With MS2, we obtain for CoCuAl [I4mm] an avg. Fermi velocity v_F of 4.487 10⁵ m/s. With LDA, we obtain for face-centered cubic Cu an avg. Fermi velocity v_F of 11.11 10⁵ m/s. Calculations on cubic Co-Fe compound CoFe [Pm-3m, cubic] ([111] axis strained uniaxially by +3%) with WC (remark: doubtful) yield an avg. Fermi velocity v_F of 3.560 10⁵ m/s. Calculations on AuLi [Pm-3m] (on the lattice of PdLi) with PBEsol (remark: doubtful) yield an avg. Fermi velocity v_F of 8.925 10⁵ m/s. Calculations on orthorhombic In-Bi compound InBi [Pmmn, orthorhombic] with WC (remark: doubtful) yield an avg. Fermi velocity v_F of 9.915 10⁵ m/s. Calculations on CaAl2 [P6/mmm] (started as P-3m1) with r2SCAN (remark: doubtful) yield an avg. Fermi velocity v_F of 8.157 10⁵ m/s. With PBEsol+D3(BJ), we obtain for gray antimony (Sb) ((0001) biaxial strain, ε = +3.6%) an avg. Fermi velocity v_F of 6.667 10⁵ m/s, an elastic strain energy of 21.90 meV/atom and an average in-plane stress (tensile positive) of 3.189 GPa. With PW91, we obtain for tetragonal Co-Ag-Zn compound CoAgZn2 [P4/mmm, tetragonal] ((001) biaxial strain, ε = +0.5%) an avg. Fermi velocity v_F of 4.873 10⁵ m/s. With r2SCAN, we obtain for cubic Sr-Pb compound SrPb3 [Pm-3m, cubic] (+3% equibiaxial strain in (111), other strain components zero) (remark: doubtful) an avg. Fermi velocity v_F of 5.093 10⁵ m/s. Calculations on L10 CuNi with PW91 yield an avg. Fermi velocity v_F of 2.792 10⁵ m/s. With optB88-vdW, we obtain for trigonal AuGaTe2 (gold gallium telluride) [P3m1, trigonal] ((0001) biaxial strain, ε = +1%) (remark: doubtful) an avg. Fermi velocity v_F of 3.570 10⁵ m/s. With PBE, we obtain for hexagonal WSb (tungsten antimonide) [P6_3/mmc, hexagonal] (in the unit cell of CrSb) (remark: doubtful) an avg. Fermi velocity v_F of 2.986 10⁵ m/s. Calculations on tetragonal BaPdO2 (barium palladium oxide) [P4/mmm, tetragonal] with r2SCAN yield an avg. Fermi velocity v_F of 2.692 10⁵ m/s. Calculations on cubic Nb-V compound NbV [Pm-3m, cubic] (in the unit cell of NbW) with PBE yield an avg. Fermi velocity v_F of 3.740 10⁵ m/s and a degree of spin polarisation around E_F of -22.45 %. With revPBE, we obtain for orthorhombic ordered Zr0.5Hf0.5Si [Pmmm, orthorhombic] (remark: doubtful) an avg. Fermi velocity v_F of 3.704 10⁵ m/s. With PBE, we obtain for CsCl-type LiAg [Pm-3m] (remark: doubtful) an avg. Fermi velocity v_F of 8.762 10⁵ m/s. With r2SCAN, we obtain for cubic CoGe (cobalt germanide) [Pm-3m, cubic] (in the unit cell of RuGe) an avg. Fermi velocity v_F of 6.187 10⁵ m/s and a maximum atom-resolved spin moment of 1.118 μ_B. With r2SCAN, we obtain for Ni3Al [Fm-3m] an avg. Fermi velocity v_F of 3.060 10⁵ m/s. Calculations on dhcp Au with TPSS (remark: doubtful) yield an avg. Fermi velocity v_F of 13.22 10⁵ m/s. Measurements on SnCo2Ti (Fm-3m) find an ordered moment of 1.03 μB (for Co, Moment per Co). Calculations on Heusler SnCo2Ti with LDA yield an avg. Fermi velocity v_F of 1.914 10⁵ m/s, a degree of spin polarisation around E_F of -10.72 % and a maximum atom-resolved spin moment of 0.756 μ_B. Calculations on CoPdO2 delafossite (-4.5% [1-100] uniaxial strain, lateral dimensions fixed) with PBE yield an avg. Fermi velocity v_F of 4.876 10⁵ m/s, an elastic strain energy of 21.75 meV/atom and a uniaxial stress (+ tensile, − compressive) of -15.30 GPa. In the lab, S (Fddd) shows a Young's modulus of 19.5 GPa. In the lab, S (amorphous, glassy) shows a Poisson's ratio of 0.379 (273 K). In the lab, S (orthorhombic, Fddd) shows a shear modulus of 5.3 GPa (single crystal, 298 K, isotropic aggregate value). Calculations on cubic S [Pm-3m, cubic] with revPBE+D3(BJ) (remark: doubtful) yield an avg. Fermi velocity v_F of 15.05 10⁵ m/s, a Voigt–Reuss–Hill shear modulus of 18.46 GPa, a Hill-averaged Young's modulus of 52.08 GPa, an elastic stiffness coefficient c11 of 153.7 GPa, an elastic stiffness coefficient c12 of 68.46 GPa and a Hill-averaged Poisson ratio of 0.410. Calculations on Zr2SiGe [Pmmm] with PBE (remark: doubtful) yield an avg. Fermi velocity v_F of 3.851 10⁵ m/s. Calculations on Heusler FeCo2Ge [Fm-3m] with PBE yield an avg. Fermi velocity v_F of 2.881 10⁵ m/s, a maximum atom-resolved spin moment of 2.859 μ_B, a free-carrier plasma energy averaged over all directions of 5.741 eV and a ρ × λ (directional average) of 9.916 10⁻¹⁶ Ω m². With BLYP, we obtain for trigonal Ag-Au-Al compound Ag2AuAl [P3m1, trigonal] (under 2.5 GPa) (remark: doubtful) an avg. Fermi velocity v_F of 10.01 10⁵ m/s. Calculations on tetragonal Nb-Re compound NbRe2 [I4/mmm, tetragonal] with LDA (remark: doubtful) yield an avg. Fermi velocity v_F of 5.947 10⁵ m/s. With BLYP, we obtain for VNbCB [R3m] an avg. Fermi velocity v_F of 3.581 10⁵ m/s. With PBE, we obtain for α′-InAg3 [Pm-3m, cubic] an avg. Fermi velocity v_F of 12.23 10⁵ m/s. With r2SCAN, we obtain for TiNb [Pmmn] (remark: doubtful) an avg. Fermi velocity v_F of 2.905 10⁵ m/s.